Computed values

* SrLa2PbO6 (R-3): PBEsol electron effective mass 0.59 electron masses
* KVF2Cl2 (P4/mmm): r2SCAN density 2.707 g/cm³, mean distance to the nearest neighbour 2.299 Å, lattice constant a 3.872 Å, lattice constant c 8.138 Å, mean distance from the V site to its 4 nearest neighbours 1.936 Å
* Cd3ZnS2Te2 (Pmm2): PBE0 computed band gap 2.18 eV
* hexagonal close-packed Al, uniaxially strained by -1.6% along [0001]: PET-OMat-S (machine-learned potential) volume 16.4 Å³ per atom; vs expt.: unstrained Al (Fm-3m): volume = 16.41 Å³/atom (diffraction)
* Sc2Te (P-3m1): MACE-MPA-0 (machine-learned potential) (remark: doubtful: it includes the strain energy of another functional's geometry) formation energy -0.59 eV per atom
* URhIn (P-62m), +1.5% biaxial strain in the (0001) plane: LDA magnetic moment 0.50 μB per atom
* K2AgCl (Cmcm): PBEsol shear modulus (Hill average) 7.19 GPa, Young's modulus (Hill average) 18.39 GPa, Poisson's ratio (Hill average) 0.279, longitudinal speed of sound in a polycrystal 2.906 km/s, transverse speed of sound in a polycrystal 1.609 km/s, elastic Debye temperature 166.2 K
* Ba4Ni (Fdd2), under biaxial strain of +2% in the (001) plane: PET-OMat-S (machine-learned potential) energy relative to the unstrained cell 5.226 meV/atom, mean in-plane stress, positive in tension 0.424 GPa
* AuCu4In (Cmmm), constrained to the AuAg4In lattice: HSEsol computed band gap 0.00 eV
* Ni8As2P (C2/m), +1.6% biaxial strain parallel to (001), zero out-of-plane strain: r2SCAN mean distance to the nearest neighbour 2.289 Å, shortest distance from P to its first shell of neighbours 2.242 Å, longest distance from P to its first shell of neighbours 2.307 Å
* AgCuBi2O2S2 (P-4m2): HSE06+D3(BJ) computed band gap 1.46 eV
* SiGe (P-4m2), +0.5% biaxial strain in the (100) plane: PBEsol median energy of the optical transitions 3.455 eV, energy relative to the unstrained cell 0.610 meV/atom, mean in-plane stress, positive in tension 0.910 GPa
* Pd6PbSb (C2/m), C2/m order: PBEsol formation energy -0.35 eV per atom
* Hg5S2Se2Te (C2/m): PBEsol formation energy -0.09 eV per atom
* Mg2Hg2SeTe3 (R3m): r2SCAN formation energy -0.64 eV per atom
* Nb2IrAl3 (P63/mmc): HSE06 (remark: doubtful: it includes the strain energy of another functional's geometry) formation energy -0.75 eV per atom
* baddeleyite-type ScOF, under biaxial strain of +1% in the (001) plane: r2SCAN energy relative to the unstrained cell 1.785 meV/atom, mean in-plane stress, positive in tension 2.893 GPa
* Hf6NO (P3): PBEsol volume 16.9 Å³ per atom
* CoNi6Sb (P4/mmm), -0.5% biaxial strain in the (110) plane: PBEsol+DMFT largest lasting moment of a d shell in the paramagnet 1.521 μB, largest instantaneous moment of a d shell 1.838 μB
* 1:2 ordered perovskite Ba3MgTa2O9: HSE06 lattice constant a 5.773 Å, lattice constant c 7.094 Å, density 7.642 g/cm³, mean distance to the nearest neighbour 2.160 Å; vs expt.: a = 5.774, c = 7.095 Å (perovskite, ceramic), density = 7.636 g/cm³ (1:2 ordered hexagonal perovskite, theoretical density from lattice parameters)
* C10H2Cl2O2S2 (P21/c), at 4 GPa: r²SCAN+D3(BJ) volume 11.7 Å³ per atom; vs expt.: C10H2Cl2O2S2 (P21/c) at ambient pressure: volume = 14.55 Å³/atom (100 K, diffraction)
* Mo4AuGeC2 (P-6m2), -2.4% [11-20] uniaxial strain, lateral dimensions fixed: HSE06 density of states within about 0.2 eV of the Fermi level 0.394 states/eV per atom, energy relative to the unstrained cell 9.506 meV/atom, uniaxial stress, positive in tension -9.779 GPa
* Ag3GeF7 (R3m), uniaxially strained by -1.5% along [11-20]: r2SCAN (remark: doubtful) hole mass (harmonic mean over directions) 5.079 m_e
* CaO6I2 (C2/c): PBEsol (remark: without LO-TO splitting) highest zone-center phonon 762 cm⁻¹
* As2SSe2 (R-3m), at a pressure of 4 GPa: HSE06+D3(BJ) volume 19.4 Å³ per atom
* RuZrNbN2 (R3m): HSE06 (remark: doubtful: it includes the strain energy of another functional's geometry) formation energy -0.88 eV per atom
* TiAlMo5 (Fmm2), at 6 GPa: HSE12 density of states within about 0.2 eV of the Fermi level 0.459 states/eV per atom
* CoNi5Al (I4mm): PET-OMat-S (machine-learned potential) (remark: without LO-TO splitting) highest zone-center phonon 343 cm⁻¹
* SrMgAl4 (F-43m): MACE-MPA-0 (machine-learned potential) shear modulus (Hill average) 20.38 GPa, Young's modulus (Hill average) 54.20 GPa, elastic constant C11 75.40 GPa, elastic constant C12 41.81 GPa, elastic constant C44 23.20 GPa, Poisson's ratio (Hill average) 0.330
* BaYLiSe3 (Cmcm): MACE-MPA-0 (machine-learned potential) lowest optical phonon at the zone centre (negative if imaginary) 46.87 cm⁻¹
* Mo3Mg (Pm-3n), constrained to the Mo3Zn lattice: r2SCAN bulk modulus 247 GPa
* CoNi (R-3m): HSE06 (remark: doubtful: it includes the strain energy of another functional's geometry) formation energy -0.10 eV per atom